Simulation summary

WRuN (P4/nmm) by LAK => DOS within ~0.2 eV of E_F 0.683 states/eV per atom
LaSe (Fm-3m), on the lattice of LaTe by PBEsol => DOS within ~0.2 eV of E_F 0.795 states/eV per atom, average Fermi velocity 5.348 10⁵ m/s, Drude plasma energy ħω_p averaged over directions 4.629 eV, ⟨ρλ⟩ (orientational average) 13.29 10⁻¹⁶ Ω m²
titanium nitride by r²SCAN => DOS within ~0.2 eV of E_F 0.409 states/eV per atom, average Fermi velocity 7.300 10⁵ m/s, Voigt–Reuss–Hill shear modulus 200.2 GPa, Hill Young's modulus E_H 490.3 GPa, elastic stiffness c11 613.9 GPa, elastic stiffness c12 137.6 GPa; vs experimental value: shear modulus 192 GPa (cubic), Young's modulus 440 GPa, C11 625 GPa (cubic), C12 165 GPa (cubic)
Mo2Ta (I4/mmm) by PBEsol => DOS within ~0.2 eV of E_F 0.424 states/eV per atom, average Fermi velocity 7.898 10⁵ m/s, Voigt–Reuss–Hill shear modulus 116.5 GPa, Hill Young's modulus E_H 304.1 GPa, elastic stiffness c11 456.7 GPa, elastic stiffness c12 161.8 GPa
Nb2W3 (R-3m), same cell size and shape as W3Mo2 by optB88-vdW => DOS within ~0.2 eV of E_F 0.464 states/eV per atom
aluminum, biaxially strained by +1.6% in the (111) plane by PBE => DOS within ~0.2 eV of E_F 0.395 states/eV per atom, average Fermi velocity 14.82 10⁵ m/s, Drude plasma energy ħω_p averaged over directions 12.47 eV, unscreened plasma energy in the basal plane 12.62 eV, ħω_p,c 12.14 eV, ⟨ρλ⟩ (orientational average) 5.026 10⁻¹⁶ Ω m²; vs experimental value: unstrained Al (Fm-3m): plasma energy 15.1 eV (Drude plasma energy), plasma energy 14.98 eV, product of resistivity and mean free path 7.6 10⁻¹⁶ Ω m² (single crystal, by Fuchs' model, residual resistivity against thickness)
tetragonal tin monophosphide by PBE => DOS within ~0.2 eV of E_F 0.261 states/eV per atom, average Fermi velocity 13.01 10⁵ m/s, Drude plasma energy ħω_p averaged over directions 7.178 eV, unscreened plasma energy in the basal plane 8.541 eV, ħω_p,c 2.941 eV, ⟨ρλ⟩ (orientational average) 12.55 10⁻¹⁶ Ω m²
RuZr2N (P6_3/mmc), same cell size and shape as Zr2RuC by PBEsol => DOS within ~0.2 eV of E_F 0.418 states/eV per atom